Simulation summary

Crystal; Symmetry; Case; Method; Remark; Result; lab value
LaAs2P3; P21/m; vacant lanthanum site (Va_{La}), at the allowed chemical potentials that minimize its formation energy; r²SCAN with HSE06 band edges; -; "E_form at the VBM (q = 0) 1.70 eV; E_form at the VBM (q = -1) 1.72 eV; E_form at the VBM (q = -2) 1.80 eV"; -
La3Pt2Zn2Ge4; Immm; neutral vacant lanthanum site (Va_{La}), Wyckoff 4j, x = 0.5, y = 0, z = 0.36, lanthanum-rich growth; r2SCAN meta-GGA; -; formation energy E_f 4.40 eV; -
osmium tetrabromide (OsBr4); Pbca; (011) surface plane, terminated by Br over Br, OsBr3 and OsBr3, from the bulk band edges; HSE06 hybrid DFT; -; ionization energy 6.70 eV; -
cubic SrTiO3; Pm-3m; (110) surface, ending in half a plane of O over SrTiO, from the bulk band edges; HSE06 hybrid DFT; -; ionization energy 7.10 eV; SrTiO3 (cubic perovskite, Pm-3m): ionisation energy 7.5 eV ((001) face, photoelectron spectroscopy)
1T-zirconium(IV) sulfide; P-3m1; vacant zirconium site (Va_{Zr}), at the allowed chemical potentials that minimize its formation energy; r²SCAN+rVV10 with HSE06 band edges; further charges may be stable; E_form (E_F at midgap) 3.23 eV; -
Na2O2·8H2O (100) surface; C2/c; terminated by H over O; r²SCAN+rVV10; -; shift of the outer H atoms toward the vacuum, relative to the slab midplane -0.23 angstrom; -
Al2.5Ru1.5C3; R-3m; random alloy; r2SCAN meta-GGA; -; "enthalpy of mixing 212.0 meV per atom; enthalpic interaction parameter 1.583 eV per shared site; net magnetic spin moment μ_spin 0.00 Bohr magnetons per atom; mass density 5.16 g/cm^3; volume in excess of the Vegard's law prediction 2.0 %"; -
zinc gallate (ZnGa2O4); Imma; silicon at the gallium position (Si_{Ga}), Wyck. 4e, frac. coords [0, 0.25, 0.63]; DD-RSH-CAM; -; "transition level ε(1+/0) measured from the VBM 4.84 eV; transition level ε(1+/0) measured down from the CBM 0.03 eV"; -
Mg2B2O5; P-1; Pm on Mg's site, site 2i at 0.23 0.21 0.35; r²SCAN with HSE06 band edges; 4f levels left out; "transition level ε(1+/0) measured from the VBM 5.48 eV; transition level ε(1+/0) measured down from the CBM 1.69 eV; transition level ε(0/1-) measured from the VBM 5.49 eV; transition level ε(0/1-) measured down from the CBM 1.68 eV; transition level ε(1-/3-) measured from the VBM 6.43 eV; transition level ε(1-/3-) measured down from the CBM 0.74 eV"; -
Ho3Al2; P42/mnm; (101) surface, ending in Ho over Al; r2SCAN meta-GGA; -; shift of the outer Ho atoms toward the vacuum, relative to the slab midplane -0.10 angstrom; -
PtAu; P-3m1; neutral Au vacancy, Au-rich; r2SCAN meta-GGA; -; formation energy E_f 0.47 eV; -
YB4; P4/mbm; B migration by the vacancy mechanism, path: the easiest; r²SCAN on a learned potential's paths; -; migration energy ΔE_m 0.76 eV; -
monoclinic NiCo2Se4; C2/m; (001) surface, ending in half a plane of Se over half a plane of Ni, half a plane of Se and Co; r2SCAN meta-GGA; -; site-projected magnetic moment of the outermost Ni atoms 0.21 μB; -
IGZO (InGaZnO4); P2/m; vacant indium site paired with gallium on the zinc site (Va_{In}–Ga_{Zn}), ordered alloy phase; HSE06 hybrid DFT; "Ga_Zn–v_In(+2) can rearrange into a lower defect; the host may rearrange around Ga_Zn–v_In(+2); a lower state of Ga_Zn–v_In(+2) may be missing; Ga_Zn–v_In can rearrange into a lower defect"; magnetic moment (q = +2) 2 μB; -
Ba2HfTiO6; P4mm; vacant titanium site (Va_{Ti}); HSE06 hybrid DFT; further charges may be stable; "transition level ε(2+/1+) measured from the VBM 0.55 eV; transition level ε(2+/1+) measured down from the CBM 3.50 eV; transition level ε(1+/0) measured from the VBM 0.88 eV; transition level ε(1+/0) measured down from the CBM 3.18 eV; transition level ε(0/4-) measured from the VBM 1.38 eV; transition level ε(0/4-) measured down from the CBM 2.67 eV"; -
Ba4Bi2O; I4mm; bismuth on the oxygen site (Bi_{O}), at the allowed chemical potentials that minimize its formation energy; r²SCAN+rVV10 with HSE06 band edges; further charges may be stable; E_form (E_F at midgap) 2.79 eV; -